KNbO3 (potassium metaniobate) in #99 was studied in PET-OMat-S (machine-learned potential), where its volume equals 14 Å³/atom. In the lab, it shows a volume of 12.98 Å³/atom (diffraction).
Within WC, tetragonal lead(II) titanate ((100)-plane biaxial strain: +1.5%) is found to have a volume of 13 Å³/atom. As measured, unstrained PbTiO3 (P4mm) has a volume of 12.63 Å³/atom (diffraction).
hexagonal dicobalt germanide in #194 (under 4.5 GPa pressure) was studied in GGA-PBEsol, where its volume equals 11 Å³/atom.
Within SevenNet-0 (machine-learned potential), the Nb-Co-Cu compound Nb4Co7Cu in #10 (under uniaxial strain of +0.5% in the [001] direction) is found to have a volume of 13 Å³/atom.
Within GGA-PBE, ordered K0.5Li0.5NbO3 in #160 is found to have a volume of 17 Å³/atom.
Within MACE-MPA-0 (machine-learned potential), InGaNAs in R3m (at 4 GPa) is found to have a volume of 19 Å³/atom.
Within PET-OMat-S (machine-learned potential), the zirconium tantalum niobium nitride ZrTaNbN3 in #44 (under uniaxial strain of +1% in the [100] direction) is found to have a volume of 11 Å³/atom.
Within MACE-MPA-0 (machine-learned potential), HfTi2VO8 in P2 is found to have a volume of 11 Å³/atom.